First-principles data

compound & space group & case & functional & remark & result & observed \\
\hline
MoWP2Br2 & P-6m2 & - & rev-vdW-DF2 & - & density of states within about 0.2 eV of the Fermi energy 1.018 states/eV per atom & - \\
MoSiAs & P4/nmm & lattice parameters set to NbSiAs values & MACE-MPA-0 (machine-learned potential) & - & lowest zone-center optical phonon frequency (negative if imaginary) 104.2 cm⁻¹ & - \\
Co$_5$Pd & Amm2 & - & SCAN & - & net spin moment 1.56 μ_B/atom & - \\
InGaPAs & R3m & +2.4% biaxial strain parallel to (0001), zero out-of-plane strain & LDA & - & lowest zone-center optical phonon frequency (negative if imaginary) 57.07 cm⁻¹ & - \\
zinc-blende CdTe & - & - & r²SCAN & - & volume 35.3 A^3/atom & volume = 34.01 Å³/atom (diffraction) \\
LiZnAuSn & F$\bar{4}$3m & at a pressure of 6 GPa & LDA & - & density of states within about 0.2 eV of the Fermi energy 0.203 states/eV per atom; average electron speed at the Fermi level 11.07 10⁵ m/s & - \\
Mo$_2$SSe$_2$Te & Cm & at a pressure of 4 GPa & LAK & - & calculated band-gap energy 0.57 eV & - \\
delta′-NbN & P63/mmc & - & GGA-PBE & - & density of states within about 0.2 eV of the Fermi energy 0.203 states/eV per atom & - \\
YScSi2O7 & C2/c & C2 order with 33% unlike pairs & GGA-PBEsol & - & effective mass of electrons 2.48 m_0 & - \\
FeCo$_2$Ni$_4$Ag & Pmm2 & - & MACE-MPA-0 (machine-learned potential) & - & bulk modulus 178 GPa & - \\
B2 TiRu & - & -2.4% [110] uniaxial strain & PET-OMat-S (machine-learned potential) & - & lowest zone-center optical phonon frequency (negative if imaginary) 209.9 cm⁻¹ & - \\
SnSiO$_4$ & C2 & - & HSE06@PBE & - & calculated band-gap energy 4.82 eV & - \\
CaZn$_2$Ga$_2$ & P4/nmm & - & GGA-PBEsol & - & heat of formation -0.35 eV atom⁻¹ & - \\
cubic Sr$_2$Si & Fm$\bar{3}$m & - & SevenNet-l3i5 (machine-learned potential) & - & volume 37.9 A^3/atom & Sr2Si (Pnma): volume = 33.35 Å³/atom (diffraction) \\
TiMo & Cmmm & +0.5% [010] uniaxial strain & LDA & without LO-TO splitting & highest Γ-point phonon frequency 244 cm⁻¹ & - \\
Li2SrGeS4 & I-42m & -1.6% biaxial strain in the (001) plane & LDA & - & total (electronic + ionic) dielectric constant 9.2 & - \\
HS & F$\bar{4}$3m & - & r2SCAN+rVV10 & - & density of states within about 0.2 eV of the Fermi energy 0.492 states/eV per atom; average electron speed at the Fermi level 6.873 10⁵ m/s; relative energy E$_{rel}$ (reference: P41212 structure) 988.7 meV/atom & - \\
MgScLuO$_4$ & I4mm & - & GGA-PBE & - & volume 11.5 A^3/atom & - \\
In$_2$GaNAs$_2$ & P3m1 & - & PET-MAD-S 1.6 (machine-learned potential) & - & volume 22.1 A^3/atom & - \\
Ta$_2$O$_5$ & C2/m & - & LDA & - & lattice parameter a 7.074 angstrom; unit-cell edge length b 7.545 angstrom; unit-cell parameter c 3.778 angstrom; density 7.988 g/cm3; mean nearest-neighbor separation 1.911 angstrom; lattice parameter β (conventional cell) 114.3 ° & Ta2O5 (phase not stated): density = 7.8 g/cm³ \\
YInN$_2$ & C2/m & R$\bar{3}$m-ordered & PET-OMat-S (machine-learned potential) & - & volume 13.8 A^3/atom & - \\
WMo$_2$S$_4$TeSe & - & two-dimensional crystal, +3% in-plane biaxial strain & LAK & doubtful & ionization potential 5.27 eV & - \\
AgFe11O17 & Cm & - & r²SCAN & - & max. atomic spin moment m$_s$ 4.050 μB & - \\
HfTiO$_4$ & I4$_1$/amd & - & GGA-PBE & - & heat of formation -3.23 eV atom⁻¹ & HfTiO4 (orthorhombic alpha-PbO2 type, disordered, Pbcn): formation enthalpy = -2034 kJ/mol (powder, 298 K, oxide-melt solution calorimetry with tabulated oxide enthalpies) \\